Computed values

Sn2STe (No. 8), uniaxial [100] strain of -3%
functional: PET-MAD-S 1.6 (machine-learned potential)
volume: 29 Å³/atom

ZnSiO3 (No. 12), uniaxial [010] strain of +1%
functional: rigid-ion Morse (force field)
remark: doubtful: it relaxed to a cell whose proportions differ from the given one's by over 8%
volume: 11 Å³/atom
measured: unstrained ZnSiO3 (C2/c): volume = 11.05 Å³/atom (diffraction)

TlYS2 (No. 166)
functional: RPBE
volume: 28 Å³/atom

In2Ga2P3Sb (No. 8)
functional: PET-OMat-S (machine-learned potential)
volume: 26 Å³/atom

Ga4N3F3 (No. 5)
functional: DFT-LDA
volume: 11 Å³/atom

InAl3O6 (No. 8)
functional: DFT (PBEsol)
volume: 11 Å³/atom

alpha-Ga2O3 (No. 167), uniaxial [0001] strain of +1%
functional: DFT-LDA
volume: 10 Å³/atom
measured: unstrained Ga2O3 (C2/m): volume = 10.44 Å³/atom (273 K, diffraction)

BaCaZr2O6 (No. 123)
functional: DFT-LDA
volume: 14 Å³/atom